| Formula | Symmetry | System | Functional | Remark | Result | observed |
|---|---|---|---|---|---|---|
| Hf2NbO6 | P-3m1 | -1.2% uniaxial strain along [0001] | PBE | doubtful: the average over energy may be far from the value at the Fermi level itself, and can even change the other way | density of electronic states g(E) within roughly 0.2 eV on either side of the Fermi level 0.714 states/eV per atom | - |
| monoclinic ZrHfSe2Te2 | #6 | -1.6% [001] uniaxial strain | PBE+D3(BJ) | - | density of electronic states g(E) within roughly 0.2 eV on either side of the Fermi level 0.221 states/eV per atom; elastic strain energy 1.940 meV per atom; uniaxial normal stress (compression negative) -1.393 GPa | - |
| cubic AlFe2V | #225 | -3% [001] uniaxial strain | WC | doubtful | density of electronic states g(E) within roughly 0.2 eV on either side of the Fermi level 0.098 states/eV per atom | - |
| tetragonal InGe | #119 | - | PBEsol+SOC | - | density of electronic states g(E) within roughly 0.2 eV on either side of the Fermi level 0.487 states/eV per atom | - |
| monoclinic ordered Zr0.4Ti0.6N | #12 | ε_biax = -1.5% in the (001) plane | LDA | - | density of electronic states g(E) within roughly 0.2 eV on either side of the Fermi level 0.371 states/eV per atom; elastic strain energy 8.948 meV per atom; mean biaxial stress (tension positive) -9.720 GPa | - |
| monoclinic NbWTaP3 | #8 | - | LAK | - | density of electronic states g(E) within roughly 0.2 eV on either side of the Fermi level 0.346 states/eV per atom | - |
| trigonal Zr2Si3C3Sn2 | #156 | with the lattice vectors of Ge2Si3C3Sn2 | rev-vdW-DF2 | - | density of electronic states g(E) within roughly 0.2 eV on either side of the Fermi level 0.493 states/eV per atom | - |
| InGaNAs | R3m | +1.2% biaxial strain in the (0001) plane | PBE | - | density of electronic states g(E) within roughly 0.2 eV on either side of the Fermi level 0.274 states/eV per atom; elastic strain energy 1.267 meV per atom; mean biaxial stress (tension positive) 0.972 GPa | - |
| trigonal Bi2TlIn | #156 | at 6 gigapascals | RPBE | - | density of electronic states g(E) within roughly 0.2 eV on either side of the Fermi level 0.057 states/eV per atom | - |
| cubic TiF | #216 | at 10 gigapascals | PBEsol | - | density of electronic states g(E) within roughly 0.2 eV on either side of the Fermi level 1.305 states/eV per atom; average band velocity magnitude at E_F 2.302 10⁵ m/s | - |
| cubic Ni | #225 | - | PBEsol | - | density of electronic states g(E) within roughly 0.2 eV on either side of the Fermi level 1.631 states/eV per atom; average band velocity magnitude at E_F 2.919 10⁵ m/s; spin polarization P close to the Fermi level -79.17 %; G_VRH 109.6 GPa; Hill-averaged Young's modulus 283.8 GPa; elastic constant C11 321.7 GPa | shear modulus = 79 GPa (soft-annealed), Young's modulus = 199.5 GPa (soft), C11 = 254 GPa (single crystal, mean of published measurements) |
| RbLaRu2O6 | P4/mmm | - | optB86b-vdW | - | density of electronic states g(E) within roughly 0.2 eV on either side of the Fermi level 0.736 states/eV per atom; spin polarization P close to the Fermi level 8.93 %; max. atomic spin moment m_s 0.205 Bohr magnetons | - |
| cubic Ir2TiZn | #225 | (111) in-plane biaxial strain of -2.4%, no out-of-plane cell relaxation | PBE | doubtful | density of electronic states g(E) within roughly 0.2 eV on either side of the Fermi level 0.094 states/eV per atom | - |
| orthorhombic BAlAsSb | #25 | - | LDA | - | density of electronic states g(E) within roughly 0.2 eV on either side of the Fermi level 0.043 states/eV per atom | - |
| monoclinic Sn4AuIn4Cu | #5 | (001) in-plane biaxial strain of +1.5%, no out-of-plane cell relaxation | PBEsol | doubtful: the k-mesh, or the interpolation on it, may be too coarse | density of electronic states g(E) within roughly 0.2 eV on either side of the Fermi level 0.397 states/eV per atom | - |
| LaTiAl4 | P6/mmm | +3% uniaxial strain along [11-20] | r2SCAN+SOC | - | density of electronic states g(E) within roughly 0.2 eV on either side of the Fermi level 0.609 states/eV per atom; elastic strain energy 7.922 meV per atom; uniaxial normal stress (compression negative) 4.064 GPa | - |